Simulation summary

ordered Sc0.25Ga0.25Al0.5N (Cmmm) (uniaxial ε_[100] = +2.4%, ε_⊥ = 0) was studied in HSE06, where its calculated lowest direct bandgap equals 3.421 eV.
BWO (Aea2) (under uniaxial strain of -1.5% in the [010] direction) was studied in GGA-PBEsol (remark: doubtful: two programs disagree under PBEsol), where its calculated lowest direct bandgap equals 1.942 eV.
Within optPBE-vdW, KVOBr3Cl (P1) (+1.5% biaxial strain in the (001) plane) is found to have a calculated lowest direct bandgap of 0.796 eV.
Within GGA-PBEsol, Ge2ZnS2Te (P3m1) (on the lattice of Ge2SnS2Te) is found to have a calculated lowest direct bandgap of 0.480 eV.
BeCu2BrCl3 (Cm) (ε_biax = -1.6% in the (010) plane) was studied in BLYP, where its calculated lowest direct bandgap equals 2.039 eV.
Within r²SCAN, ordered Mg0.25Cd0.75S0.25Te0.75 (Amm2) (cell parameters taken from MgZn3STe3) is found to have a calculated lowest direct bandgap of 1.343 eV.
PdTeO4 (C2/c) was studied in MGGAC, where its calculated lowest direct bandgap equals 1.205 eV.
ordered In0.4Al0.6N (R-3m) (under uniaxial strain of -1% in the [11-20] direction) was studied in HSE06, where its calculated lowest direct bandgap equals 3.641 eV.
Within optPBE-vdW, ScIn4GaN6 (C2/m) is found to have a calculated lowest direct bandgap of 0.573 eV.
Within LDA, ordered AlP0.6As0.4 (R3m) is found to have a calculated lowest direct bandgap of 2.302 eV.
Within HSE06, Ba2TlAlO5 (Imma) is found to have a calculated lowest direct bandgap of 0.540 eV.
Within TASK, CdZn2STe2 (I-4m2) (uniaxial ε_[001] = +3%, ε_⊥ = 0) is found to have a calculated lowest direct bandgap of 1.934 eV.
Within HSE06, MgLuNO (P4/mmm) (cell parameters taken from MgScNO) is found to have a calculated lowest direct bandgap of 1.540 eV.
Within DSH+SOC, half-Heusler TiPtGe (F-43m) (-3% biaxial strain in the (110) plane) is found to have a calculated lowest direct bandgap of 2.198 eV.
Within HSE06, Ga2AlN2P (Imm2) ((001) biaxial strain, ε_∥ = +2.4%, ε_⊥ = 0) is found to have a calculated lowest direct bandgap of 1.153 eV.
Within r²SCAN, AgGa3As2S2 (P-4m2) (on the lattice of AgGa3As2Se2) is found to have a calculated lowest direct bandgap of 0.433 eV.
Within B1WC, B5Bi2As2Sb (R3m) (ε_biax = +1% in the (0001) plane) is found to have a calculated lowest direct bandgap of 1.136 eV.
half-Heusler ZrIrSb ((001) biaxial strain, ε_∥ = -3.6%, ε_⊥ = 0) was studied in HSE03, where its calculated lowest direct bandgap equals 2.838 eV. Experiment gives unstrained ZrIrSb (F-43m) a smallest direct gap of 1.9 eV (powder, diffuse reflectance).
shirokshinite (K0.5Na0.5MgSi2O5F) (under uniaxial strain of -3% in the [100] direction) was studied in HSE06, where its calculated lowest direct bandgap equals 7.281 eV.
RbMgSbCl6 (P312) was studied in r2SCAN0, where its calculated lowest direct bandgap equals 5.330 eV.
ordered Mg0.5Cd0.5Te (R3m) (under uniaxial strain of -2% in the [0001] direction) was studied in GGA-PBEsol, where its calculated lowest direct bandgap equals 1.218 eV.
Within GGA-PBEsol, SnPbInI7 (Cm) is found to have a calculated lowest direct bandgap of 1.491 eV.
magnesium selenide (R3m) was studied in HISS, where its calculated lowest direct bandgap equals 4.095 eV. Experiment gives MgSe (zinc blende, F-43m) a band gap of 4.05 eV (300 K).
Within HSE06, ordered In0.4Al0.6As0.2Sb0.8 (R3m) is found to have a calculated lowest direct bandgap of 0.416 eV and a m_h* (harmonic average over directions) of 0.142 mₑ.